Simulation summary

CaMg3Au4 [P4/mmm]; r2SCAN; shear modulus G 28.1 GPa; Young modulus 75.3 GPa; Poisson's ratio 0.34; crystallographic density D_x 9.79 g/cc; bulk modulus B 77.8 GPa; A^U 0.58
ZnSO4 [Cmcm]; r2SCAN; cell volume per atom 11.1 Å^3/atom; vs measured: ZnSO4 (Pnma): volume = 11.55 Å³/atom (diffraction)
Sr8RhCu2 [C2/m]; r²SCAN+rVV10; cell volume per atom 41.9 Å^3/atom
Mg5HfAu6 [Immm]; r2SCAN; 5d orbital population per Hf atom (occupied states) 3.4; occupied Hf 5d band center relative to the Fermi level -3.09 eV; 5d orbital population per Au atom (occupied states) 9.7; occupied Au 5d band center relative to the Fermi level -5.18 eV
Ca2NAt [P63/mmc]; r²SCAN shifted to the HSE06 gap + SOC; calculated onset–gap separation (E_onset − E_gap) 1.15 eV; optical absorption edge at 10 μm⁻¹ (direct transitions only) 3.26 eV; direct absorption coefficient at 589 nm 0.62 per μm; ideal solar conversion efficiency of a 0.5 micron thick PV cell without phonon-assisted absorption 14.3 %
C8H18N4O3 [C2/c]; r²SCAN+rVV10; mean Bader atomic volume of carbon 6.8 Å3; mean Bader atomic volume of hydrogen 5.5 Å3; mean Bader atomic volume of oxygen 15.8 Å3; mean Bader atomic volume of nitrogen 10.4 Å3
MnCo2ZnN [P4/mmm]; r2SCAN; resistivity–mean free path product along the worst axis 20.0 ×10⁻¹⁶ Ω m²; transport spin polarisation 7 %
La4GeTe2Se [P2/m]; r²SCAN+rVV10; 5d orbital population per La atom (occupied states) 2.1; occupied La 5d band center relative to the Fermi level -2.79 eV; 4f orbital population per La atom (occupied states) 0.2; occupied La 4f band center relative to the Fermi level -2.08 eV; 4s orbital population per Ge atom (occupied states) 1.3; occupied Ge 4s band center relative to the Fermi level -7.78 eV